* hexagonal zinc vanadium gallium carbide (ZnV4GaC2) (P-6m2, No. 187): r2SCAN+SOC volume per atom 12 Å³ per atom
* monoclinic scandium oxysulfide (C2/c, No. 15): SevenNet-l3i5 (machine-learned potential) (remark: without LO-TO splitting) highest phonon wavenumber at q = 0 (without LO–TO splitting) 562 cm⁻¹
* Ba2MgCaSe4 (P2/m): AM05 hole effective mass (harmonic mean over directions) 0.391 m₀
* scheelite-type barium molybdate, -0.75% biaxial strain in the (001) plane: TPSSh calculated band-gap energy 5.1 eV; vs experiment: unstrained BaMoO4 (scheelite, I41/a): optical gap 4.47 eV (powder, ball-milled 30 min at 850 rpm, crystallite size 27 nm, UV-Vis absorption)
* orthorhombic SnSTe (I212121, No. 24), -3% uniaxial strain along [100]: DFT-r2SCAN (remark: without LO-TO splitting) highest phonon wavenumber at q = 0 (without LO–TO splitting) 325 cm⁻¹
* NbMoS3Se (P3m1), -0.75% uniaxial strain along [11-20]: SCAN+rVV10 (remark: doubtful: the cell isn't fully relaxed) density of states N(E) averaged over approximately E_F ± 0.2 eV 0.470 states/eV per atom, E_strain 0.800 meV per atom, applied uniaxial stress (σ > 0 for tension) -1.291 GPa
* orthorhombic zirconium disilicide (Cmcm, No. 63): DFT-PBEsol ρ(300 K) 16 uOhm cm; vs experiment: resistivity 35 μΩ cm
* tetragonal CdMgSeS (I41md, No. 109): DFT-r2SCAN (remark: doubtful) electron effective mass 0.28 m₀
* monoclinic rubidium sodium zinc oxide (RbNaZnO2) (C2/c, No. 15): SevenNet-0 (machine-learned potential) volume per atom 16 Å³ per atom
* WMo2 (P-1): EAM (force field) (remark: without LO-TO splitting) highest phonon wavenumber at q = 0 (without LO–TO splitting) 278 cm⁻¹
* tetragonal Cu2LuLaO2Se2 (P4mm, No. 99), +2% biaxial strain in the (100) plane: r2SCANh calculated band-gap energy 2.0 eV
* triclinic Cr3Rb3Se2S4 (P1, No. 1): MACE-MPA-0 (machine-learned potential) formation energy from the elements -0.8 eV per atom
* trigonal calcium magnesium sulfide (CaMg2S3) (P-3m1, No. 164): AK13 electron effective mass 0.66 m₀
* tetragonal CuFr5O2Po (P4/mmm, No. 123): LDA+U volume per atom 37 Å³ per atom
* trigonal InB2N3 (P3m1, No. 156): DFT-PBEsol volume per atom 9 Å³ per atom
* LiInTe2 (P-3m1): PBE0+SOC lowest optical phonon frequency at Γ (imaginary shown as negative) 82.32 cm⁻¹
* monoclinic Sn3SSe2 (C2/c, No. 15), on the lattice of Pb3SSe2: DFT-r2SCAN (remark: without LO-TO splitting) highest phonon wavenumber at q = 0 (without LO–TO splitting) 165 cm⁻¹
* monoclinic vanadium niobium nitride (VNb5N3) (Cm, No. 8): r2SCAN+SOC density of states N(E) averaged over approximately E_F ± 0.2 eV 0.421 states/eV per atom
* tetragonal AuCu4 intermetallic (I4/m, No. 87): DFT-PBEsol c33 201.6 GPa, c44 75.83 GPa, ν (Hill average) 0.370, v_L (polycrystal) 4.431 km s⁻¹, polycrystalline shear wave velocity 2.014 km s⁻¹, Debye temperature from elastic constants 291.0 K
* tetragonal barium antimonate (P4/mmm, No. 123), +1% biaxial strain in the (001) plane: DFT-PBEsol density of states N(E) averaged over approximately E_F ± 0.2 eV 0.251 states/eV per atom, E_strain 2.756 meV per atom, average in-plane normal stress (+ tensile, − compressive) 2.994 GPa
* rhombohedral Zn5SSe4 (R3m, No. 160), +2.4% biaxial strain in the (11-20) plane, other dimensions held: DFT-PBEsol calculated band-gap energy 1.0 eV; vs experiment: ZnS0.2Se0.8 (P63mc): band gap 2.84 eV (nanostructure, UV-vis absorption edge)
* orthorhombic platinum silicide (Pt3Si2) (Cmcm, No. 63): DFT-r2SCAN volume per atom 15 Å³ per atom
* trigonal Hf2TiPt9 intermetallic (P-3m1, No. 164), -2.25% biaxial strain in the (0001) plane: DFT-PBEsol density of states N(E) averaged over approximately E_F ± 0.4 eV 0.431 states/eV per atom, E_strain 27.34 meV per atom, average in-plane normal stress (+ tensile, − compressive) -13.25 GPa
* monoclinic calcium metaplumbate (C2/m, No. 12): MACE-MPA-0+D3(BJ) (machine-learned potential) formation energy from the elements -2.0 eV per atom
* tetragonal Ca4PdZn intermetallic (P4/mmm, No. 123): PET-OMat-S (machine-learned potential) volume per atom 29 Å³ per atom
* orthorhombic YZn2GaAl intermetallic (Imm2, No. 44): MACE-MPA-0 (machine-learned potential) (remark: without LO-TO splitting) highest phonon wavenumber at q = 0 (without LO–TO splitting) 251 cm⁻¹
* rhombohedral scandium indium aluminum nitride (ScInAl2N4) (R-3m, No. 166), at 10 GPa: DFT-PBEsol (remark: doubtful: the k-mesh, or the interpolation on it, may be too coarse) mean κ_lat (T = 300 K) 18.35 W/m·K, κ_L,c(300 K) 13.23 W/m·K, directionally averaged lattice thermal conductivity at 300 K without isotope scattering 18.37 W/m·K
* tetragonal calcium mercury phosphide (Ca2HgP2) (I4/mmm, No. 139): PET-OMat-S (machine-learned potential) volume per atom 28 Å³ per atom
* monoclinic calcium tin chloride (CaSnCl4) (C2/m, No. 12), on the lattice of CaSnBr4: DFT-HSE06 calculated E_g^dir 4.086 eV
* tetragonal AuCu2Zn intermetallic (P4/mmm, No. 123): DFT-PBEsol Debye temperature from elastic constants 272.6 K
* trigonal zirconium palladium oxide (ZrPd2O6) (P-31m, No. 162), +0.5% uniaxial strain along [1-100]: DFT (LDA) calculated band-gap energy 1.1 eV
* AlN (R3m), -0.8% uniaxial strain along [0001]: rSCAN E_strain 0.892 meV per atom, applied uniaxial stress (σ > 0 for tension) -3.369 GPa